1. LuLaO<sub>3</sub> (#156): DFT (PBE) mean atomic volume 14.7 Å³/atom
2. Ga<sub>2</sub>In<sub>2</sub>As<sub>3</sub>Sb (#25): PET-MAD-S 1.6 (machine-learned potential) mean atomic volume 27.1 Å³/atom
3. L10 PtPd: EAM (force field) mean atomic volume 14.7 Å³/atom
4. AgAl3 (P-6m2): EAM (force field) mean atomic volume 16.8 Å³/atom
5. GaAl<sub>2</sub>Li<sub>3</sub>O<sub>6</sub> (#12): DFT (PBEsol) mean atomic volume 8.3 Å³/atom
6. Sc<sub>2</sub>SeTe<sub>2</sub> (#166): PBE+D3(BJ) mean atomic volume 25.9 Å³/atom
7. Al<sub>4</sub>GaAs<sub>5</sub> (#8): MACE-MPA-0 (machine-learned potential) mean atomic volume 23.4 Å³/atom
8. BeFeNi2 (P4/mmm): DFT (PBE) mean atomic volume 10.1 Å³/atom
9. fcc Cu: r²SCAN+D3(BJ)-ATM mean atomic volume 11.3 Å³/atom; vs lab value: volume = 11.49 Å³/atom (180 K, diffraction)
10. Ti<sub>2</sub>CaSrO<sub>6</sub> (#225): LAK mean atomic volume 12.0 Å³/atom
11. ScPO<sub>4</sub> (#82): r2SCAN meta-GGA mean atomic volume 21.7 Å³/atom; vs lab value: ScPO4 (I41/amd): volume = 10.43 Å³/atom (diffraction)
12. BaCaAl2Ga6 (C222): DFT (PBE) mean atomic volume 22.1 Å³/atom